Calculated properties

A freestanding sheet of SbVN2Cl2 (+1.6% equibiaxial in-plane strain) was studied in DFT (LDA), where its density of states within about 0.2 eV of the Fermi level equals 0.345 states/eV per atom.
hexagonal CdCaSb [P-62m] was studied in DFT (LDA), where its formation energy equals -0.59 eV per atom.
Within HSE06@PBE, wurtzite BAs [P63mc] (-2% biaxial strain in the (0001) plane) is found to have a calculated smallest direct gap of 3.396 eV. In experiments on unstrained BAs (zinc blende, F-43m), the smallest direct gap is 4.12 eV (300 K, spectroscopic ellipsometry).
2H-silicon carbide (+0.8% biaxial strain parallel to (10-10)) was studied in DFT-PBEsol, where its mean electron effective mass equals 0.36 electron masses. As measured, unstrained SiC (α, P63mc) has an electron mass of 0.6 m_e (averaged effective mass).
InGaAl2O6 [R3] (-1% biaxial strain in the (10-10) plane) was studied in MACE-MPA-0 (machine-learned potential), where its energy relative to the unstrained cell equals 2.152 meV/atom and its mean in-plane stress, positive in tension equals -3.494 GPa.
Within PET-OMat-S (machine-learned potential), orthorhombic tridymite (silica) [C222_1] (uniaxial strain ∥ [010]: -1%) is found to have a volume of 15.5 Å³ per atom. In experiments on unstrained SiO2 (C2221), the volume is 15.08 Å³/atom (diffraction).
Within PBE+U, hexagonal Sn4Au8Eu3 [P6_3mc] is found to have a formation energy of -0.48 eV per atom.
tetragonal GeSi3 [P-4m2] (-3% biaxial strain parallel to (001)) was studied in DFT-PBE (remark: without LO-TO splitting), where its highest zone-center phonon frequency equals 494 cm⁻¹. Experimentally, Si0.75Ge0.25 (diamond-type random alloy, Fd-3m) has a highest zone-centre phonon of 502 cm⁻¹ (film, 300 K, Raman scattering).